AlMo6Ti in Pm-3, cubic by GGA-PBE => a-axis lattice constant 5.004 Å, density 8.621 g/cm^3, ⟨dNN⟩ 2.575 Å, shortest Al–neighbor distance in the first coordination shell 2.798 Å, longest Al–X distance (X = first-shell neighbor) 2.798 Å
Al2BiLaO6 in P4_2/mcm, tetragonal by GGA-PBE => density 7.436 g/cm^3, ⟨dNN⟩ 2.039 Å, a-axis lattice constant 5.373 Å, unit-cell edge length c 7.702 Å
Ga4ZnNi in C2/m, monoclinic, (001) in-plane biaxial strain of -1.5% by GGA-PBEsol (remark: doubtful) => elastic strain energy 3.434 meV atom⁻¹
BaYAgCuO5 in P4mm by GGA-PBE => magnetization M 0.06 μB/atom
hcp Cd in P63/mmc by PET-OMat-S (machine-learned potential) => cell volume per atom 22.7 Å³ per atom; vs expt.: volume = 21.59 Å³/atom (diffraction)
cubic ZrBaO3, uniaxial [001] strain of +1.2% by GGA-PBEsol => cell volume per atom 14.8 Å³ per atom; vs expt.: unstrained ZrBaO3 (Pm-3m): volume = 14.73 Å³/atom (diffraction)
PdFeB in Cm, monoclinic, with the lattice vectors of FeNiB by GGA-PBE => N(E) within ~0.4 eV of EF 0.680 states/eV per atom, spin polarisation in the vicinity of the Fermi level -29.72 %, largest local magnetic moment (spin contribution) 1.893 μ_B
GaYO3 in R32, rhombohedral by HSE => calculated energy band gap 4.96 eV
NiO, free-standing 2D crystal, in-plane strain: +1%, biaxial by rigid-ion Morse (force field) => elastic strain energy 4.110 meV atom⁻¹, mean in-plane 2D stress (positive = tensile) 1.590 N/m
ZnPbS2 in R3m, rhombohedral by PET-OMat-S (machine-learned potential) => heat of formation -0.53 eV/atom
ZnCdMgS3 in P3m1, trigonal, +2.4% (0001) biaxial strain, out-of-plane dimension fixed by PET-OMat-S+D3(BJ) (machine-learned potential) => elastic strain energy 10.92 meV atom⁻¹, ⟨σ∥⟩ (tension positive) 3.106 GPa
InGaAs2 in P3m1 by PET-OMAD-S (machine-learned potential) (remark: without LO-TO splitting) => highest optical phonon frequency at Γ 235 cm⁻¹